orthorhombic ordered Mg0.75Zn0.25Te (Cmmm), uniaxial [001] strain of -1.5%
functional: r2SCAN
distance from Te to its farthest first-shell neighbor: 3.155 Å
mean strain normal to the load axis: 0.267 %

AuSi2N3 (Cmc21)
functional: PET-OMat-S+D3(BJ) (machine-learned potential)
mean atomic volume: 11.1 A^3/atom

tetragonal Th3Al2 (P4/mbm), -1.5% (001) biaxial strain
functional: PBEsol
remark: without LO-TO splitting
maximum zone-center phonon frequency (no LO-TO splitting): 330 cm^-1

wurtzite mercury sulfide, using the CdS cell parameters
functional: PBE0
calculated energy gap: 1.16 eV
observed: unstrained HgS (P3121): band gap = 2.1 eV (red form)

B3SbAs2 (Imm2)
functional: GLLB-SC
electron band mass: 0.29 mₑ

Sr2TiRuO6 (I4/m)
functional: PBE
mean atomic volume: 12.2 A^3/atom

rutile-type zirconia (P42/mnm)
functional: PBE
remark: doubtful: it includes the strain energy of another functional's geometry
E_f: -3.37 eV atom⁻¹
observed: ZrO2 (baddeleyite, P21/c): formation enthalpy = -1097.5 kJ/mol (298.15 K)

RuAsP (Pmn21), -0.75% uniaxial strain along [001]
functional: PBE
cell parameter a: 2.954 Å
b lattice parameter: 5.337 Å
c: 6.038 Å
mass density: 7.221 g/cm^3
mean nearest-neighbor separation: 2.354 Å
shortest Ru–X distance (X in the first shell): 2.338 Å
observed: unstrained RuAsP (loellingite, Pnnm): density = 7.41 g/cm³ (298 K)

hexagonal TiMoSe2O2 (P-6m2)
functional: PBE+D3(BJ)
E_f: -1.19 eV atom⁻¹

orthorhombic Sn2GeSiN4 (Pmc21)
functional: PET-OMat-S (machine-learned potential)
arithmetic mean of the Voigt and Reuss shear moduli: 74.10 GPa
modulus of elasticity (Hill average): 181.5 GPa
isotropic Poisson ratio (VRH): 0.225
polycrystalline longitudinal sound velocity: 5.905 km/s
transverse sound velocity v_t of the polycrystalline aggregate: 3.518 km/s
Debye temperature (elastic): 485.0 K

orthorhombic ordered Ge0.375Si0.625 (Amm2), uniaxial [010] strain of -2.4%
functional: HSE06@PBE
calculated lowest direct bandgap: 0.922 eV

NiFe (P-6m2)
functional: PBEsol
free-carrier plasma energy in the c direction: 5.169 eV
⟨ρλ⟩ (orientational average): 6.617 10⁻¹⁶ Ω m²
resistivity–mean free path product in the basal plane: 6.098 10⁻¹⁶ Ω m²
ρλ along the c-axis: 7.976 10⁻¹⁶ Ω m²

Be2Zn2S3Se (P3m1)
functional: PBE
electron band mass: 0.24 mₑ

orthorhombic aluminum antimonide (Cmcm), uniaxial [010] strain of +3%
functional: PET-OMat-S (machine-learned potential)
total energy per atom referenced to zero strain: 3.593 meV/atom
applied uniaxial stress (σ > 0 for tension): 1.443 GPa

Ta2NbN3 (Pmc21)
functional: PET-OMat-S (machine-learned potential)
remark: without LO-TO splitting
maximum zone-center phonon frequency (no LO-TO splitting): 666 cm^-1

AlB4N4P (R3m), +1.5% biaxial strain in the (0001) plane
functional: PBE
mean atomic volume: 8.2 A^3/atom

tetragonal iron diantimonide (I4/mcm), uniaxial [001] strain of +1%
functional: MACE-MPA-0 (machine-learned potential)
mean atomic volume: 19.9 A^3/atom
observed: unstrained FeSb2 (Pnnm): volume = 20.32 Å³/atom (diffraction)

BiScO3 (R3m), on the lattice of BiRuO3
functional: PBEsol
mean nearest-neighbor separation: 2.001 Å
⟨d_NN⟩ (Sc site, 6-fold coordination): 2.023 Å

bcc thallium
functional: PBEsol
density of states within about 0.2 eV of the Fermi energy: 0.450 states/eV per atom
arithmetic mean of the Voigt and Reuss shear moduli: 7.45 GPa
modulus of elasticity (Hill average): 20.97 GPa
elastic constant C11: 41.73 GPa
elastic constant C12: 35.36 GPa
elastic constant C44: 13.02 GPa
observed: C11 = 43 GPa (at 523 K, by inelastic neutron scattering), C12 = 39 GPa (at 523 K, by inelastic neutron scattering), C44 = 12 GPa (at 523 K, by inelastic neutron scattering); Tl (P63/mmc): Young's modulus = 8.27 GPa; Tl (hexagonal, P63/mmc): shear modulus = 2.8 GPa

In4AlPAs4 (Cm)
functional: PET-OMAD-S (machine-learned potential)
remark: without LO-TO splitting
maximum zone-center phonon frequency (no LO-TO splitting): 367 cm^-1

HfWO5 (Pmc21)
functional: PET-OMAD-S (machine-learned potential)
arithmetic mean of the Voigt and Reuss shear moduli: 35.74 GPa
modulus of elasticity (Hill average): 84.22 GPa
isotropic Poisson ratio (VRH): 0.178
polycrystalline longitudinal sound velocity: 3.831 km/s
transverse sound velocity v_t of the polycrystalline aggregate: 2.397 km/s
Debye temperature (elastic): 306.5 K

MoSe2, sheet
functional: PBEsol
CBM depth below vacuum: 3.77 eV

monoclinic Pt3PdGeSi3 (Pm)
functional: r2SCAN
remark: doubtful: it includes the strain energy of another functional's geometry
E_f: -0.60 eV atom⁻¹

InN (P-6m2)
functional: PBE+D3(BJ)
mean atomic volume: 15.8 A^3/atom
observed: InN (P63mc): volume = 15.39 Å³/atom (diffraction)

monoclinic ordered In0.625Ga0.375Te (C2)
functional: PBEsol
E_f: -0.22 eV atom⁻¹

B1 cesium fluoride
functional: rSCAN
electron band mass: 0.42 mₑ

cubic Al4PN3 (P-43m)
functional: B3LYP
remark: doubtful: the step to a band edge, which was taken from another method's bands, may not hold here
calculated lowest direct bandgap: 1.312 eV

hexagonal Eu3PBi (P-6m2), using the Ba3PBi cell parameters
functional: r2SCAN
net spin moment: 4.20 μB/atom

In3PAs2 (C2), C2 order with 50% unlike pairs
functional: GFN1-xTB (tight binding)
mean atomic volume: 27.5 A^3/atom

α-ferrous sulfate, alternating spin-up and spin-down (110) planes
functional: PBE
max. atomic spin moment m_s: 3.314 μB
ΔE relative to the FM-initialized calculation: -10.67 meV per Fe atom
observed: FeSO4 (CrVO4 type, Cmcm): ordered moment = 4.1 μB (for Fe)

rhombohedral MoSn2Te6 (R-3)
functional: rev-vdW-DF2
density of states within about 0.2 eV of the Fermi energy: 0.630 states/eV per atom

rhombohedral RbNaO8Br2 (R3m)
functional: optB86b-vdW
calculated lowest direct bandgap: 2.141 eV